tetragonal HfReIr2Co2Al2 (space group P-4m2, tetragonal)
functional: r²SCAN
net magnetic moment μ: 0.28 μ_B/atom

tetragonal LaCe2SnO (space group P4/mmm, tetragonal)
functional: SevenNet-0 (machine-learned potential)
frequency of the lowest Γ-point optical mode (negative values denote imaginary frequencies): 28.83 cm⁻¹

C10H8N2O2Te (space group P-1)
functional: r2SCAN+D3(BJ)
remark: doubtful: it relaxed to a cell whose proportions differ from the given one's by over 8%
volume: 10.3 A^3/atom

Si6CSn4Ge (space group P1), -0.5% biaxial strain in the (010) plane
functional: r²SCAN
strain energy: 0.587 meV per atom
mean in-plane normal stress in the tension-positive convention: -0.861 GPa

monoclinic La4GeAsTe2 (space group P2/m, monoclinic), (010) biaxial strain, ε = -0.5%
functional: PET-MAD-S 1.6 (machine-learned potential)
volume: 32.2 A^3/atom

trigonal W2Mo2SSe7 (space group P3m1, trigonal), (0001) biaxial strain, ε = +1%
functional: PBEsol
electron effective mass m*: 0.65 m_0

orthorhombic ScGaGe (space group Cmcm, orthorhombic), cell parameters taken from ScSiGe
functional: PBEsol
electronic density of states near the Fermi level (within about 0.2 eV): 0.398 states/eV per atom
Voigt–Reuss–Hill shear modulus: 40.50 GPa
Hill-averaged Young's modulus: 107.2 GPa
Poisson's ratio (Voigt–Reuss–Hill average): 0.324
polycrystalline longitudinal sound velocity: 5.067 km/s
S-wave velocity of the polycrystalline material: 2.588 km/s

orthorhombic Eu2CuAu3Pb4 (space group C222, orthorhombic)
functional: PBEsol
ΔE_f: -0.23 eV per atom

CrGa (space group Pm-3m), +1.6% uniaxial strain along [111]
functional: WC
net magnetic moment μ: 0.00 μ_B/atom

rhombohedral In2Ga2Al3As7 (space group R3m, rhombohedral)
functional: PET-OMat-S (machine-learned potential)
frequency of the lowest Γ-point optical mode (negative values denote imaginary frequencies): 29.34 cm⁻¹

Y4Li4Se3STe4 (space group Pm)
functional: PET-MAD-S 1.6 (machine-learned potential)
remark: without LO-TO splitting
top zone-centre optical mode: 337 cm⁻¹

ZrTiO4 (space group I-4m2)
functional: PBEsol
ΔE_f: -3.28 eV per atom
experiment: ZrTiO4 (Pbcn): formation enthalpy -2024.1 kJ/mol (298 K)

KZnCoH6 (space group P312)
functional: r²SCAN
frequency of the lowest Γ-point optical mode (negative values denote imaginary frequencies): 88.82 cm⁻¹

cubic CrNbZn4 (space group F-43m, cubic)
functional: PET-OMat-S (machine-learned potential)
remark: without LO-TO splitting
top zone-centre optical mode: 341 cm⁻¹

trigonal Ta4Al2CN (space group P312, trigonal)
functional: PET-OMat-S (machine-learned potential)
ΔE_f: -0.62 eV per atom

monoclinic C10H9BrClNO2 (space group P21, monoclinic), P = 8 GPa
functional: rVV10
remark: doubtful: the cell isn't fully relaxed
volume: 8.5 A^3/atom
experiment: C10H9BrClNO2 (P21) at ambient pressure: volume 10.69 Å³/atom (110 K, diffraction)

NpSeO5, freestanding sheet
functional: SOGGA
remark: doubtful: the gap is so narrow that the bands may be crossed or inverted
calculated band gap E_g: 0.03 eV

tetragonal Hf2Ni2Au (space group P4/mbm, tetragonal)
functional: r²SCAN
lattice parameter a: 6.963 Å
lattice parameter c: 3.266 Å
D_calc: 14.08 g/cm^3
mean NN distance: 2.566 Å
shortest bond length from Au to its first coordination sphere: 2.754 Å
distance from gold to the furthest atom in its first coordination sphere: 3.266 Å

orthorhombic Al4NP2As (space group Pmm2, orthorhombic)
functional: PBEsol
volume: 17.8 A^3/atom

monoclinic Mg2Cd3ZnO6 (space group P2/m, monoclinic), -1.5% strain along [010], no Poisson relaxation
functional: r²SCAN
strain energy: 2.199 meV per atom
σ (uniaxial, tension positive): -3.683 GPa

tetragonal Ta2Co (space group I4/mcm, tetragonal), (110) biaxial strain, ε = +2%
functional: PBEsol
remark: doubtful: the average over energy may be far from the value at the Fermi level itself, and can even change the other way
electronic density of states near the Fermi level (within about 0.2 eV): 0.853 states/eV per atom

tetragonal UOsGa5 (space group P4/mmm, tetragonal), (100) biaxial strain, ε = +2%
functional: PBEsol
electronic density of states near the Fermi level (within about 0.4 eV): 0.831 states/eV per atom
max. atomic spin moment m_s: 1.700 μB
strain energy: 10.87 meV per atom
mean in-plane normal stress in the tension-positive convention: 4.699 GPa

tetragonal Ca2RuO4 (dicalcium ruthenate) (space group I4/mmm, tetragonal)
functional: PBEsol
ΔE_f: -2.21 eV per atom

ReO3-type ferric fluoride (space group Pm-3m, cubic), up-up-down-down magnetic structure
functional: LDA (VWN)
electronic density of states near the Fermi level (within about 0.4 eV): 0.410 states/eV per atom
max. atomic spin moment m_s: 3.862 μB
energy relative to the FM-initialized state: -28.93 meV per Fe atom
experiment: FeF3 (pyrochlore, Fd-3m): ordered moment 3.32 μB (for Fe, neutron diffraction)

tetragonal Lu5Ru4In (space group P4/mmm, tetragonal), cell parameters taken from Sc5Ru4In
functional: PBEsol
electronic density of states near the Fermi level (within about 0.2 eV): 0.602 states/eV per atom
Voigt–Reuss–Hill shear modulus: 68.43 GPa
Hill-averaged Young's modulus: 182.4 GPa
elastic modulus C11: 282.1 GPa
elastic modulus C12: 140.8 GPa
elastic modulus C13: 143.5 GPa

ZrTiMn2Cu8Ga4 (space group I4/mmm)
functional: OFR2
calculated band gap E_g: 0.00 eV

orthorhombic F (elemental fluorine) (space group Pbca, orthorhombic)
functional: LDA
electron effective mass m*: 2.60 m_0

monoclinic Fe2Pt2MnNi2 (space group C2/m, monoclinic)
functional: PET-OMat-S (machine-learned potential)
bulk modulus B: 402 GPa

tetragonal PuOF (plutonium(III) oxyfluoride) (space group P4/nmm, tetragonal)
functional: PBEsol+SOC
remark: doubtful
electronic density of states near the Fermi level (within about 0.2 eV): 1.181 states/eV per atom

triclinic C38H40Cl6N6O2S2 (space group P-1, triclinic), P = 2 GPa
functional: AM05
remark: doubtful
electron effective mass m*: 0.93 m_0

trigonal ScBi3Sb2Te9 (space group P3m1, trigonal), +1% uniaxial deformation along [11-20]
functional: HSE06+D3
volume: 33.1 A^3/atom

ZnLa2MnO6 (space group R-3)
functional: HSE06
max. atomic spin moment m_s: 2.732 μB